Simulation summary

formula; symmetry; case; method; remark; result; expt.
tetragonal TlNi₂S₂; I4/mmm; -; GGA-PBEsol; -; average volume per atom 17.3 Å³ per atom; volume = 18.36 Å³/atom (diffraction)
fcc Ca; Fm-3m; (110) surface, 5.9 Å film; GGA-PBE; -; DOS within ~0.2 eV of E_F 1.624 states/eV per atom; -
GaAl5N6; R3; neutral Al vacancy (site 3 of 3), 48-atom cell; revPBE+D3(BJ); -; "calculated widest gap in the density of states around E_F 2.710 eV; calculated gap between the highest occupied and lowest unoccupied levels 0.734 eV"; -
orthorhombic Ir₂MoZrSi₂; Pmc2₁; (010) facet, film thickness 21.7 Å; MACE-MPA-0 (machine-learned potential); -; γ_surf 2.35 J/m2; -
rhombohedral ordered In₀.₄Ga₀.₂Al₀.₄As; R3m; (11-20) facet, film thickness 8.3 Å; MACE-MPA-0 (machine-learned potential); -; γ_surf 0.49 J/m2; -
rhombohedral PdFe; R-3m; Ru_Fe center, on 1 of 16 sublattice sites; GGA-PBE; -; "DOS within ~0.4 eV of E_F 1.005 states/eV per atom; spin polarization near E_F -54.20 %; maximum spin magnetic moment on a single atom 3.007 Bohr magnetons"; -
Nb2CoCuSn2; P3m1; (11-20) surface, 8.7 Å film; GGA-PBE; -; DOS within ~0.2 eV of E_F 0.788 states/eV per atom; -
In3GaAs4; P1; neutral As-on-In antisite (site 1 of 3), 32-atom cell, from the pure elements; SevenNet-0 (machine-learned potential); -; defect formation enthalpy ΔH_f 1.02 eV; -
rhombohedral ScLiTe₂; R3m; (11-20) facet, film thickness 6.9 Å; HSE06; -; calculated minimum vertical band gap 1.992 eV; -
triclinic ordered Ba₀.₇₅Sr₀.₂₅SnO₂; P1; -; GGA-PBEsol; -; E_f -2.08 eV/atom; -
orthorhombic ordered In₀.₅Ga₀.₅S; Pmn2₁; (100) facet, film thickness 3.8 Å; GGA-PBEsol; -; ionisation energy 5.69 eV; -
MgZnO2; P3m1; (11-20) surface, 9.9 Å film; HSE06+D3(BJ); -; calculated band gap E_g 3.67 eV; MgZnO2 (alloy, P63mc): band gap = 4.5 eV (film)
wurtzite InN; P63mc; C substituting for N, 5.56% C; LDA; doubtful; "total spin moment per cell 0.000 Bohr magnetons; maximum spin magnetic moment on a single atom 0.000 Bohr magnetons"; -
orthorhombic ordered Hf₀.₅Zr₀.₅Si; Pmc2₁; (010) facet, film thickness 10.6 Å; GGA-PBE; -; workfunction 3.86 eV; -
cubic Ag; Fm-3m; (001) facet, film thickness 6.1 Å; PET-MAD-S 1.6 (machine-learned potential); -; γ_surf 1.04 J/m2; Ag (Fm-3m): mean surface energy = 1.14 J/m²
hexagonal close-packed Zr; -; -; GGA-PBE; -; "a 3.231 Å; unit-cell edge length c 5.179 Å; ρ_calc 6.471 g cm⁻³; mean nearest-neighbour (NN) spacing 3.191 Å; minimum interatomic distance 3.191 Å"; a = 3.22 Å, density = 6.52 g/cm³ (α, hcp, 293 K)
tetragonal ZrO₂; -; (100) facet, film thickness 9.1 Å; GGA-PBEsol; doubtful: it includes the strain energy of another functional's geometry; γ_surf 1.52 J/m2; ZrO2 (tetragonal, P42/nmc): mean surface energy = 0.9 J/m² (powder, nanostructure, surface enthalpy, nanocrystalline, area from XRD crystallite size, oxide melt solution calorimetry)
rhombohedral ordered WS₁.₅Te₀.₅; R3m; vanadium dopant on a W site (next to 3 S and 3 Te), on 1 of 8 sublattice sites; GGA-PBE; doubtful; "total spin moment per cell 0.121 Bohr magnetons; maximum spin magnetic moment on a single atom 0.086 Bohr magnetons"; -
hexagonal SnGaAg₆; P-6m2; -; r2SCAN+rVV10; -; E_f 0.02 eV/atom; -
SnSi3Ge4; P-43m; -; GGA-PBEsol; -; average volume per atom 22.9 Å³ per atom; -
tetragonal AlCuCoW; P4mm; (110) facet, film thickness 3.9 Å; GGA-PBEsol; -; magnetic moment 0.21 μ_B/atom; -
monoclinic BiSnSbTe₄; C2/m; -; LDA; -; DOS within ~0.4 eV of E_F 0.426 states/eV per atom; -
monoclinic ordered Hf₀.₅Zr₀.₅O₂; P2₁/c; V_Zr⁰ center, vs. pure elements, 36 atoms/cell; GGA-PBEsol; -; defect formation enthalpy ΔH_f 17.44 eV; -
trigonal ordered In₀.₅Al₀.₅As₀.₅Sb₀.₅; P3m1; (11-20) facet, film thickness 8.6 Å; GGA-PBEsol; -; EA 3.91 eV; -